Calculated properties

MACE-MPA-0 (machine-learned potential) gives zinc-blende GaAs ((001) biaxial strain, ε = -2%) an average volume per atom of 23.2 Å3/atom. When unstrained GaAs (F-43m) is measured, the volume is 22.59 Å³/atom (diffraction).

DFT (PBEsol) predicts that PtP2 (space group Pa-3, no. 205) (in the PtAs2 lattice) has an electron effective mass of 0.14 m_0.

HSE06@PBE gives YTaO4 (space group C2/m) a calculated band gap of 5.60 eV. When YTaO4 (phase not stated) is measured, the optical gap is 5.0 eV (luminescence excitation spectrum).

PW91 gives MgPdF4 (space group Cmmm, no. 65) ((010) biaxial strain, ε = +2%) an average volume per atom of 13.3 Å3/atom.